First-principles data

Calculations on Si5B2O13 (space group P1, triclinic) with DFT (r2SCAN) yield an electronic part of the relative permittivity (ε_el) of 2.25.
With DFT (r2SCAN), we obtain for Na8(HPO4)(PO4)2 (space group Pmn21) an electronic part of the relative permittivity (ε_el) of 2.14, a lowest zone-center optical phonon frequency of 22 1/cm, a highest phonon frequency at Γ with the non-analytical term correction of 3639 1/cm and a mean polar phonon frequency of 42 1/cm.
Calculations on NaZnZr2F11 (space group C2/m, monoclinic) with DFT (r2SCAN) yield an electronic part of the relative permittivity (ε_el) of 2.22, a lowest zone-center optical phonon frequency of -66 1/cm and a highest phonon frequency at Γ with the non-analytical term correction of 676 1/cm.
With DFT (r2SCAN), we obtain for berlinite (AlPO4) (space group P3121) an electronic part of the relative permittivity (ε_el) of 2.32, a lowest zone-center optical phonon frequency of 50 1/cm and a highest phonon frequency at Γ with the non-analytical term correction of 1245 1/cm. In the lab, it shows an electronic permittivity of 2.35 (along c, optical value quoted from Weber's handbook).
Calculations on KCuZrSe3 (space group Cmcm, orthorhombic) with DFT (r2SCAN) yield an electronic part of the relative permittivity (ε_el) of 8.75, a lowest zone-center optical phonon frequency of 36 1/cm and a highest phonon frequency at Γ with the non-analytical term correction of 249 1/cm.
Calculations on CaSnTe2 (space group P4/nmm) with DFT (r2SCAN) yield an electronic part of the relative permittivity (ε_el) of 20.57.
With DFT (r2SCAN), we obtain for Zn2PoO3Cl2 (space group Pnma, orthorhombic) an electronic part of the relative permittivity (ε_el) of 3.99.
Calculations on PbBeO2 (space group C222_1, orthorhombic) with DFT (r2SCAN) yield an electronic part of the relative permittivity (ε_el) of 5.04, a lowest zone-center optical phonon frequency of 53 1/cm, a highest phonon frequency at Γ with the non-analytical term correction of 1010 1/cm and a mean polar phonon frequency of 114 1/cm.
Calculations on RbCdScTe3 (space group Cmcm, orthorhombic) with DFT (r2SCAN) yield an electronic part of the relative permittivity (ε_el) of 6.94, a frequency of the lowest-lying optical mode of 35 1/cm, a highest phonon frequency at Γ with the non-analytical term correction of 227 1/cm, a largest principal refractive index of 2.85 and a maximum principal value of the scandium Born effective charge tensor of 5.01 e.
Calculations on Be2GeO4 (space group R-3, rhombohedral) with DFT (r2SCAN) yield an electronic part of the relative permittivity (ε_el) of 2.98.
Calculations on Ac3ScO6 (space group P2_1/c, monoclinic) with DFT (r2SCAN) yield an electronic part of the relative permittivity (ε_el) of 4.30, a lowest zone-center optical phonon frequency of 53 1/cm, a highest phonon frequency at Γ with the non-analytical term correction of 588 1/cm and a mean polar phonon frequency of 87 1/cm.
Calculations on LiCuS (space group P4/nmm, tetragonal) with DFT (r2SCAN) yield an electronic part of the relative permittivity (ε_el) of 6.58, a lowest zone-center optical phonon frequency of 97 1/cm, a highest phonon frequency at Γ with the non-analytical term correction of 439 1/cm, a lowest polar transverse optical phonon frequency ω_TO of 100 1/cm and a zero-frequency birefringence of 1.27.
Calculations on K4HfTe3Cl2 (space group C2/m, monoclinic) with DFT (r2SCAN) yield an electronic part of the relative permittivity (ε_el) of 4.85.
With DFT (r2SCAN), we obtain for CsHfF5 (space group P4/mmm, tetragonal) an electronic part of the relative permittivity (ε_el) of 2.00, a lowest zone-center optical phonon frequency of 18 1/cm and a highest phonon frequency at Γ with the non-analytical term correction of 604 1/cm.
Calculations on InBAs2 (space group I-42d, tetragonal) with DFT (r2SCAN) yield an electronic part of the relative permittivity (ε_el) of 12.42, a lowest zone-center optical phonon frequency of 81 1/cm and a highest phonon frequency at Γ with the non-analytical term correction of 574 1/cm.
With DFT (r2SCAN), we obtain for beta-lead(II) oxide (space group Pbcm, orthorhombic) an electronic part of the relative permittivity (ε_el) of 5.73, a lowest zone-center optical phonon frequency of 38 1/cm, a highest phonon frequency at Γ with the non-analytical term correction of 529 1/cm and a mean polar phonon frequency of 39 1/cm.